First-principles data

compound; space group; case; functional; result; measured
9R-BaMnO3; -; -; Boltzmann equation in r2SCAN+U; "κ_C/(κ_P + κ_C) at T = 300 K (r2SCAN+U phonon BTE) 5.00 %; average phonon linewidth-to-frequency ratio at 300 K from the Boltzmann transport equation with r2SCAN+U 1.45 %"; -
ordered Mg0.5Zn0.5S; Pna2_1; temperature: 300; PBEsol; κ_L along the c axis at 300 K from the phonon BTE with PBEsol 12.09 W/mK; -
Ba2ZnAs2; Ibam; -; r²SCAN; atomic volume 30.7 A^3/atom; volume = 30.14 Å³/atom (200 K, diffraction)
CaRuRhSi2; I-4m2; -; r²SCAN; "mean linear thermal expansion coefficient at 300 K within the full quasi-harmonic approximation (r2SCAN) 8.8 ppm/K; absolute ratio of negative- to positive-Grüneisen mode contributions to thermal expansion at 300 K, calculated with r²SCAN 0.00 %"; -
ThOS; P4/nmm; -; r²SCAN; atomic volume 17.9 A^3/atom; volume = 17.66 Å³/atom (diffraction)
InGeTe3; R-3; temperature: 300; Boltzmann equation in r2SCAN+rVV10; "direction-averaged lattice contribution to the thermal conductivity at 300 K from Boltzmann transport theory at the r2SCAN level 1.75 W/mK; κ_lat along the lowest-conductivity axis (T = 300 K, BTE, r²SCAN) 0.72 W/mK; anisotropy factor κ_lat(max)/κ_lat(min) at T = 300 K from the BTE with the r2SCAN meta-GGA 3.16; average phonon linewidth-to-frequency ratio at 300 K from the Boltzmann transport equation with r2SCAN 2.61 %; coherence fraction κ_C/(κ_P + κ_C) at 300 K from r2SCAN BTE calculations 5.82 %"; thermal conductivity = 0.75 W/(m K) (polycrystal, 95% dense, 295 K, laser flash)
Dy4MgS7; C2/m; (10-1) facet; r2SCAN+rVV10; surface energy σ 0.86 J/m2; -
olivine-type NaYGeO4; -; (010) facet; r²SCAN; surface energy σ 0.97 J/m2; -
ordered Sc0.5Ga0.5N; Pna2_1; -; HSE06; theoretical energy gap 4.53 eV; -
CaGa2As2; P2/m; (210) surface; r²SCAN; surface energy σ 0.52 J/m2; -
MgTc; P4/nmm; -; r2SCAN+rVV10; enthalpy of formation -0.01 eV/atom; -
HfTiN2; R-3m; -; Eliashberg theory (on r2SCAN's linear response, with PBEsol's spin-orbit correction); "electronic heat capacity coefficient calculated with r2SCAN, after any correction for spin-orbit interaction 6.59 mJ/(mol K²); anisotropic Migdal–Eliashberg critical temperature T_c (r²SCAN, SOC-corrected where applicable) 11.5 K; electron-phonon coupling strength 0.799; T_c (iso. Eliashberg, r2SCAN, incl. any SOC correction) 10.6 K; r2SCAN pairing gap variation over the Fermi surface, with spin-orbit correction if any 48 %; r2SCAN London penetration depth λ_L in the clean limit, including any SOC correction 38 nm"; -
WAlB; Cmcm; -; the Boltzmann equation for a metal (on r2SCAN's electron-phonon coupling, with PBEsol's spin-orbit correction); "r2SCAN electron mean free path at 300 K, including any spin-orbit correction 12.3 nm; phonon-limited electrical resistivity at 300 K 23.96 μΩ cm; ρ(300 K) for 8 nm × 8 nm wire (r2SCAN, SOC-corrected where applicable) 29.5 μΩ cm; τ_Drude (300 K, r2SCAN, SOC-corrected where applicable) 20.3 fs; resistivity anisotropy ρ_max/ρ_min (r2SCAN, with any spin-orbit correction) 4.86; r2SCAN electron-phonon resistivity at 300 K in the lowest-resistivity direction, including any SOC correction 14.12 μΩ cm"; -
CuC2NH5I; C2/c; -; HSE06+D3; theoretical energy gap 3.81 eV; -
Ca2MoO5; C2; -; r2SCANh; total magnetic moment per atom 0.00 Bohr magnetons per atom; -
CuGeAsTe; R3m; -; HSE06; atomic volume 24.6 A^3/atom; -